DFT results

| Formula | Space group | Case | measured | Method | Remark | Calculated minimum vertical band gap [eV] |
|---|---|---|---|---|---|---|
| Sn3SSe5 | P3m1 | - | Sn3SSe5 (alloy, P-3m1): optical gap 1.41 eV (300 K, piezoreflectance) | PBE0 | - | 2.167 |
| rhombohedral ordered In0.5Ga0.5Te | R3m | - | - | WC | doubtful: the gap is so narrow that the bands may be crossed or inverted | 0.117 |
| GaAs | - | -3% equibiaxial strain in (001), other strain components zero | unstrained GaAs (cubic, F-43m): band gap 1.42 eV (direct) | AM05 | - | 0.446 |
| NaCl-type TlI | - | - | TlI (Cmcm): band gap 2.8 eV | rev-vdW-DF2 | - | 1.957 |
| tetragonal ordered AlSb0.5As0.5 | P-4m2 | - | - | PBE0 | - | 2.053 |
| Ca2ZrTiO6 | I4/m | on the lattice of Sr2ZrTiO6 | - | HSE06 | - | 4.203 |
| trigonal ordered Sc0.5In0.5N | P3m1 | same cell size and shape as ScGaN2 | - | GW (G0W0@PBE) | - | 2.811 |
| marcasite FeTe2 | - | [010] axis strained uniaxially by -1% | - | SCAN | - | 0.789 |